compound, symmetry, case, functional, remark, result, experiment
CoFeAl4, P4/mmm, -, r2SCAN, doubtful, elastic stiffness coefficient c11 121.4 GPa; elastic stiffness coefficient c12 138.9 GPa; elastic stiffness coefficient c13 105.7 GPa; elastic stiffness coefficient c33 213.6 GPa; elastic stiffness coefficient c44 173.3 GPa; ω_max(Γ) of the simulation cell 477.8 1/cm, -
ErPS4, "I4_1/amd, No. 141", -, r2SCAN, -, max. atomic spin moment ms 2.803 Bohr magnetons, -
PtIrCaSi2, "P4/nmm, No. 129", -, PBEsol, -, average volume per atom 17 A^3/atom, -
ordered LuTa0.5Nb0.5O4, "C2, No. 5", periodic 1/1 multilayer, TPSS, -, computed E_gap 3.8 eV, -
WVLa2N4, "P4/mmm, No. 123", periodic 1/1 multilayer, HSE06, -, formation energy from the elements -1.1 eV/atom, -
hcp Y, -, -, PBEsol, -, average volume per atom 31 A^3/atom, volume 33.01 Å³/atom (diffraction)
Pd2YSiP, "I4mm, No. 107", -, SevenNet-l3i5 (machine-learned potential), -, average volume per atom 17 A^3/atom, -
Ni4MoV, "Pmmn, No. 59", periodic 2/2 multilayer, r2SCAN, -, Debye temperature derived from elastic moduli 490.8 K, -
Ga2ZnCuZr4, "R-3m, No. 166", -, MS-PBEl, -, computed E_gap 0.0 eV, -
MnCdSe2, P-3m1, 3 + 3 superlattice, TASK, not the ground state, net spin moment 1.2 μB per atom, -
ordered InBr0.5Cl0.5, "Pmmn, No. 59", periodic 4/4 multilayer, r2SCAN, doubtful: it includes the strain energy of another functional's geometry, formation energy from the elements -0.8 eV/atom, -
Pd2NiPtSi2, P-4m2, 1 + 1 superlattice, MN12-SX, -, computed E_gap 0.0 eV, -
FeMn2Ge, "F-43m, No. 216", -, MACE-MPA-0 (machine-learned potential), -, formation energy from the elements -0.1 eV/atom, -
ordered Ba0.5Sr0.5NiZnSiGe, "C222, No. 21", periodic 1/1 multilayer, PBEsol, -, formation energy from the elements -0.4 eV/atom, -
Nb2Ti2MoWCo2, P4mm, 1 + 1 superlattice, r2SCAN, -, formation energy from the elements -0.1 eV/atom, -
B82-AlZr2, -, -, PBEsol, -, average volume per atom 20 A^3/atom, -
ordered RbSr0.5Ca0.5P, "P-4m2, No. 115", -, PBEsol, -, elastic stiffness coefficient c33 38.51 GPa; elastic stiffness coefficient c44 5.03 GPa; ω_max(Γ) of the simulation cell 231.1 1/cm; Voigt-Reuss-Hill Poisson ratio ν_VRH 0.310; longitudinal wave velocity of the polycrystalline aggregate 3.500 km/s; transverse elastic wave velocity in the polycrystal 1.837 km/s, -
Bi2Sc3Te, "P-3m1, No. 164", -, r2SCAN, -, average volume per atom 27 A^3/atom, -
AgCuRu2Mg4, "P4/mmm, No. 123", periodic 3/3 multilayer, rMS-RPBEl, -, "near-Fermi-level density of states (DOS, window half-width ≈ 0.4 eV) 0.481 states/eV per atom", -
NaKPo, "P4/nmm, No. 129", -, r2SCAN, -, average volume per atom 37 A^3/atom, -
A15 Nb3Ge, -, -, MS-B86bl, -, average volume per atom 17 A^3/atom, volume 17.25 Å³/atom (diffraction)
MoCa2SeO8, "I-4, No. 82", periodic 1/1 multilayer, PBEsol, -, formation energy from the elements -2.2 eV/atom, -
ordered Sn0.5Ge0.5O2, "I-4m2, No. 119", periodic 1/1 multilayer, PBE0@PBE, -, computed E_gap 3.7 eV, -
Co2Ru3Os3Sc4, "R-3m, No. 166", periodic 1/1 multilayer, PBEsol, -, formation energy from the elements -0.3 eV/atom, -
Ni2Pt4CoMnFe4, "P4mm, No. 99", periodic 2/2 multilayer, HSE06, "doubtful: differences from other cells or methods may come from unequal k-meshes, smearings or other settings", "near-Fermi-level density of states (DOS, window half-width ≈ 0.4 eV) 0.383 states/eV per atom; spin polarization near the Fermi level -42.65 %", -
IrGe, "P6_3/mmc, No. 194", -, SOGGA, -, average volume per atom 16 A^3/atom, IrGe (Pnma): volume 15.37 Å³/atom (diffraction)
VGa2PO8, "P-4, No. 81", periodic 1/1 multilayer, PBEsol, -, me* 2.79 m_e, -
NiY, "P6_3/mmc, No. 194", -, vdW-DF3-opt2, -, computed E_gap 0.0 eV, -
rutile-type ZrO2, -, -, r2SCAN, -, hole effective mass (harmonic mean over directions) 1.940 m_e, -
Pt2Ni2Ti, "P2/m, No. 10", periodic 1/1 multilayer, r2SCAN, -, crystal density 13.59 g cm⁻³; nearest-neighbor distance averaged over all atoms 2.630 Å; lattice constant a 4.542 Å; lattice parameter b 2.750 Å; unit cell dimension c 10.91 Å; lattice angle β of the conventional cell 94.96 deg, -
ScTe, "P6_3/mmc, No. 194", -, LDA, -, "near-Fermi-level density of states (DOS, window half-width ≈ 0.4 eV) 0.688 states/eV per atom", -
Hg3S2Se, "Cc, No. 9", -, PET-MAD-S 1.6 (machine-learned potential), -, formation energy from the elements -0.2 eV/atom, -